First-principles data

crystal; space group; case; functional; remark; result; expt.
monoclinic ScBi3Se6; P21/m, monoclinic; -; HSE06; -; "computed min. direct gap 1.427 eV; hole effective mass mh* harmonically averaged over directions 0.774 m_e"; -
orthorhombic Zr2Ru2Ir3Rh; Fmmm, orthorhombic; -; MACE-MPA-0 (machine-learned potential); -; enthalpy of formation -0.53 eV/atom; -
In3Ga2PSb4; R3m; (11-20) surface, 6.6 Å film; PBEsol; -; ionization potential 4.78 eV; -
tetragonal Ir2PtAl3; P4/mmm, tetragonal; -; PET-OMat-S (machine-learned potential); -; "modulus of rigidity (Hill average) 83.54 GPa; Young's modulus E in the Hill approximation 220.9 GPa; elastic stiffness c11 346.8 GPa; elastic stiffness c12 123.3 GPa; elastic stiffness c13 172.4 GPa; elastic stiffness c33 244.6 GPa"; -
monoclinic GaAl4PAs4(010) surface; Cm, monoclinic; slab thickness = 8.0 Å; PET-OMAD-S (machine-learned potential); -; surface energy 0.79 J/m^2; -
rhombohedral BeHgS2(11-20) surface; R3m, rhombohedral; slab thickness = 9.3 Å; HSE12; -; E_vac − E_CBM 3.65 eV; -
hexagonal YZrB4(11-20) surface; P6/mmm, hexagonal; slab thickness = 6.4 Å; SG4; -; E_vac − EF 3.34 eV; -
Sc8BiSb5; I-4; -; r2SCAN; -; DOS near EF (about ±0.4 eV) 0.956 states/eV per atom; -
orthorhombic Ga4Sb3As; Amm2, orthorhombic; -; r2SCAN; -; V/N 28.8 Å³/atom; -
rhombohedral Y8P3Te4Se; R-3m, rhombohedral; La at the Y position (La_Y) (next to 3 P and 3 Te), 1 of 16 replaced; optB88-vdW; -; DOS near EF (about ±0.4 eV) 0.382 states/eV per atom; -
tetragonal SrCu2AsSb(100) surface; P4/nmm, tetragonal; slab thickness = 8.8 Å; OFR2; doubtful: it includes the strain energy of another functional's geometry; surface energy 0.76 J/m^2; -
SrBa2PbTe4; P2/m; -; PBEsol; -; conduction-band effective mass 0.39 m_e; -
trigonal Mg3Y3Rh2Zn; P31m, trigonal; Ti at the Y position (Ti_Y), 1 of 9 replaced; r2SCAN; -; "unit-cell edge length a 7.389 Å; unit cell dimension c 3.951 Å; average bond length at the dopant site (11 nearest neighbors) 3.008 Å; volume change per atom -2.227 %"; -
cubic MgO; Fm-3m, cubic; Co at the Mg position (Co_Mg), 1 of 27 replaced; PBE0; doubtful; computed width of the largest electronic gap close to EF 4.391 eV; undoped MgO (Fm-3m): band gap 7.77 eV (reflectance)
tetragonal BaPt4Si4(100) surface; I4/m, tetragonal; slab thickness = 12.7 Å; optPBE-vdW; doubtful: it includes the strain energy of another functional's geometry; surface energy 1.25 J/m^2; -
tetragonal Ge5C3; I-42m, tetragonal; -; PBEsol; -; V/N 14.3 Å³/atom; -
HfNi2Si2; I4/mmm; -; LDA; -; DOS near EF (about ±0.4 eV) 0.555 states/eV per atom; -
orthorhombic Sr2AuGe3; Fmmm, orthorhombic; -; r2SCAN; -; "unit-cell edge length a 8.648 Å; unit-cell edge length b 9.285 Å; unit cell dimension c 14.96 Å"; -
monoclinic Nb2O5; C2/m, monoclinic; Co at the Nb position (Co_Nb), Co doping level: 25%; PBEsol+SOC; -; "total magnetic moment per cell 1.997 μB; highest spin moment of any atom 1.083 μB; magnitude of the largest atomic orbital magnetic moment 0.024 μB"; -
AgCu4Zn5; P4/mmm; -; r2SCAN; -; enthalpy of formation -0.09 eV/atom; -
B1 MgSe; -; Lu at the Mg position (Lu_Mg), 1 of 27 replaced; PET-MAD-S 1.6 (machine-learned potential); -; substitutional energy -1.72 eV; -
rhombohedral CsErS2(11-20) surface; R-3m, rhombohedral; slab thickness = 4.0 Å; PBEsol; doubtful: the run may have ended in a false, metastable or unconverged electronic or spin state; surface energy 0.43 J/m^2; -
monoclinic ScCu9Al2; C2/m, monoclinic; -; r²SCAN+D3(BJ)-ATM; -; DOS near EF (about ±0.4 eV) 0.446 states/eV per atom; -
tetragonal Mg3La4Zn; P4/mmm, tetragonal; neutral Zn-on-La antisite (Zn_La) (14-fold site), 32-atom supercell, referenced to the pure elements; SevenNet-0 (machine-learned potential); -; energy of formation 0.64 eV; -
monoclinic BeCdZn2S4; Cm, monoclinic; -; PBEsol; -; bulk modulus B 75 GPa; -
GeSi5; P-6m2; -; HSE06; -; "computed width of the largest electronic gap close to EF 0.959 eV; computed gap between the highest occupied and lowest unoccupied levels 0.959 eV"; -
monoclinic PdNi3N; C2/m, monoclinic; neutral Ni vacancy (V_Ni) (site 2 of 3), 30-atom supercell, referenced to the pure elements; LDA; doubtful: it includes the strain energy of another functional's geometry; energy of formation 1.07 eV; -
Mg2ZnS2Se; Cmc21; (100) surface, 17.9 Å film; r²SCAN+D4; -; ionization potential 6.19 eV; -
trigonal K2IrF6; P-3m1, trigonal; -; r²SCAN+D3(BJ); -; "computed width of the largest electronic gap close to EF 2.498 eV; computed gap between the highest occupied and lowest unoccupied levels 0.383 eV"; -
monoclinic AgTl2CrCl6; C2/m, monoclinic; Mg at the Tl position (Mg_Tl), 1 of 8 replaced; r2SCAN; -; "unit-cell edge length a 12.08 Å; unit-cell edge length b 7.038 Å; unit cell dimension c 7.391 Å; average bond length at the dopant site (5 nearest neighbors) 2.468 Å; volume change per atom 1.199 %"; -
orthorhombic GaAl4PSb4; Imm2, orthorhombic; -; HSE06; -; V/N 27.3 Å³/atom; -
Ti2CoIn; P-1; Fe substituting for Co, 1 in 6; r2SCAN; doubtful: the average over energy may be far from the value at the Fermi level itself, and can even change the other way; DOS near EF (about ±0.4 eV) 0.785 states/eV per atom; -